| Compound | Space group | Case | Functional | Result | experiment |
|---|---|---|---|---|---|
| ordered W$_{0.375}$Mo$_{0.625}$N | P$\bar{3}$m1, No. 164 | -3% uniaxial strain along [1-100] | DFT-r2SCAN | lattice parameter a 2.792 Å; unit-cell parameter c 23.11 Å; crystal density 11.94 g cm⁻³; mean nearest-neighbour (NN) spacing 2.135 Å; shortest W nearest-neighbour distance 2.102 Å; longest W bond length in the first coordination shell 2.242 Å | - |
| PdCoGe$_{2}$ | Pmn2$_{1}$, No. 31 | +3% uniaxial strain along [100] | DFT-PBEsol | lattice parameter a 3.504 Å; cell parameter along the b axis 5.416 Å; unit-cell parameter c 6.043 Å; crystal density 8.995 g cm⁻³; mean nearest-neighbour (NN) spacing 2.386 Å; shortest Pd nearest-neighbour distance 2.377 Å | - |
| La2YLuO6 | P3m1 | -2.25% biaxial strain in the (0001) plane | DFT-PBEsol | lattice parameter a 3.670 Å; unit-cell parameter c 12.07 Å; crystal density 7.519 g cm⁻³; mean nearest-neighbour (NN) spacing 2.273 Å; shortest Lu nearest-neighbour distance 2.151 Å; longest Lu bond length in the first coordination shell 2.159 Å | - |
| VTa$_{3}$C$_{4}$ | P2$_{1}$/m, No. 11 | -2% biaxial strain in the (001) plane | DFT-PBEsol | lattice parameter a 5.252 Å; cell parameter along the b axis 3.036 Å; unit-cell parameter c 10.39 Å; crystal density 13.05 g cm⁻³; mean nearest-neighbour (NN) spacing 2.146 Å; shortest C nearest-neighbour distance 2.098 Å | - |
| TaYBa$_{2}$O$_{6}$ | P4/mmm, No. 123 | -1% uniaxial strain along [110] | DFT-PBEsol | lattice parameter a 5.936 Å; unit-cell parameter c 4.221 Å; crystal density 7.153 g cm⁻³; mean nearest-neighbour (NN) spacing 2.205 Å; shortest Y nearest-neighbour distance 2.110 Å; longest Y bond length in the first coordination shell 2.256 Å | - |
| GeSi$_{2}$O$_{6}$ | C222, No. 21 | at 3 GPa | DFT-PBEsol | lattice parameter a 5.134 Å; cell parameter along the b axis 8.951 Å; unit-cell parameter c 5.674 Å; crystal density 2.863 g cm⁻³; mean nearest-neighbour (NN) spacing 1.632 Å; shortest Si nearest-neighbour distance 1.614 Å | - |
| monoclinic FeLi$_{2}$S$_{2}$O$_{8}$ | - | - | PBE+U | lattice parameter a 5.058 Å; cell parameter along the b axis 8.267 Å; unit-cell parameter c 8.996 Å; angle β between the conventional lattice vectors a and c 121.7 deg | a = 4.984, b = 8.191, c = 8.811 Å (10 K, neutron powder diffraction, on the paper's own axes) |
| VO$_{2}$(B) | C2/m, No. 12 | - | DFT-PBEsol | lattice parameter a 11.88 Å; cell parameter along the b axis 3.704 Å; unit-cell parameter c 6.318 Å; crystal density 4.144 g cm⁻³; mean nearest-neighbour (NN) spacing 1.805 Å; angle β between the conventional lattice vectors a and c 106.9 deg | a = 12.093, b = 3.702, c = 6.433 Å (on the paper's own axes), density 4.05 g/cm³ (VO2(B)) |